Simulation summary

In experiments on CaMnO3 (Pnma), the bulk modulus is 154.4 GPa (orthorhombic perovskite, powder, energy-dispersive XRD under pressure). r²SCAN predicts that perovskite CaMnO3 [Pnma] has a bulk modulus B of 199 GPa. derived from AMSET without the carriers' screening of phonons (r²SCAN's bands fitted to HSE06's, with spin-orbit coupling), and from the phonons' Boltzmann equation (r²SCAN+rVV10) gives RhSSn [P21/c] a dimensionless figure of merit at 600 K, optimized over hole concentration, with the phonon thermal conductivity scaled from 300 K of 0.342.